Computed values

PBEsol gives a freestanding sheet of zirconium molybdenum selenide (ZrMoSe4) a conduction band minimum below the vacuum level of 5.53 eV.

SCAN+rVV10 predicts that the Pd_{Ag} defect in calcium silver oxide (CaAg2O4) in I4_1/a, No. 88 (on 1 of 8 sublattice sites) (remark: doubtful: it includes the strain energy of another functional's geometry) has a substitution energy E_sub of -0.54 eV.

AM05 gives tetragonal potassium manganese trifluoride in I4/mcm, No. 140 a max. atomic spin moment m_s of 4.506 Bohr magnetons. As measured, KMnF3 (Pnma) has an ordered moment of 4.8 μB (for Mn, give or take 0.2, at 10 K, by neutron diffraction, on a powder).

Stillinger-Weber (force field) gives Cd2ZnHg5S2Te6 in Cm, No. 8 a transverse elastic wave velocity in the polycrystal of 1.579 km s⁻¹ and a θ_D^el of 168.7 K.

LDA gives a neutral vanadium-on-Ir antisite in V6IrAl intermetallic in Pm-3, No. 200 (32-atom simulation cell, with respect to the elemental phases) (remark: doubtful: it includes the strain energy of another functional's geometry) a ΔE_f of 2.01 eV.

PBEsol gives lanthanum yttrium phosphide (LaY4P5) in Immm, No. 71 a B_0 of 88 GPa.

MS-PBEl gives the neutral V_{Al} defect (site 3 of 6) in RuCu3Al6 intermetallic in P3m1, No. 156 (periodic cell with 30 atoms) an average DOS within approximately ±0.4 eV of the Fermi level of 0.298 states/eV per atom.

r²SCAN predicts that the neutral Hg_{Zn} defect (site 1 of 7) in mercury zinc sulfide (HgZn7S8) in Cm, No. 8 (periodic cell with 32 atoms) has a mean outward relaxation of the nearest neighbours around the defect of 0.158 angstrom and a max. displacement of host atoms of 0.201 angstrom.

MACE-MPA-0 (machine-learned potential) predicts that lithium zinc gallium selenide (LiZn2GaSe4) in I-42m, No. 121 has a C44 of 32.31 GPa, a Poisson's ratio (Voigt–Reuss–Hill average) of 0.292, a longitudinal sound velocity v_l (polycrystalline) of 4.088 km s⁻¹, a transverse elastic wave velocity in the polycrystal of 2.218 km s⁻¹ and a θ_D^el of 256.1 K.

GAM gives the neutral V_{Ag} defect in AgZnIn intermetallic in P3m1, No. 156 (27-atom simulation cell, with respect to the elemental phases) (remark: doubtful: it includes the strain energy of another functional's geometry) a ΔE_f of 1.09 eV.

PBEsol predicts that BaAgZn2 in R3m has a mean atomic volume of 24.7 Å³/atom.

vdW-DF3-opt1 predicts that the (001) facet of cesium thallium fluoride (CsTlF2) in C2/m, No. 12 (slab thickness = 16.2 Å) has a conduction band minimum below the vacuum level of 2.01 eV.

HISS gives a (10-10) film of Hf6CuTe2 (about 13 Å thick (on the ordered crystal's own axes)) (remark: doubtful: this k-mesh is coarse for a metal) a work function Φ of 3.72 eV.

PBEsol predicts that InGaAl2P2Sb2 in Cm, No. 8 has a mean atomic volume of 25.6 Å³/atom.

HSE06 gives the (11-20) facet of RuNi2Cu intermetallic in P-6m2, No. 187 (slab thickness = 3.8 Å) (remark: doubtful) a work function Φ of 4.22 eV.

r²SCAN predicts that the neutral V_{As} defect (site 3 of 3) in lanthanum palladium gold arsenide (La2Pd3AuAs4) in P-4m2, No. 115 (periodic cell with 30 atoms) has a mean outward relaxation of the nearest neighbours around the defect of -0.393 angstrom and a max. displacement of host atoms of 1.147 angstrom.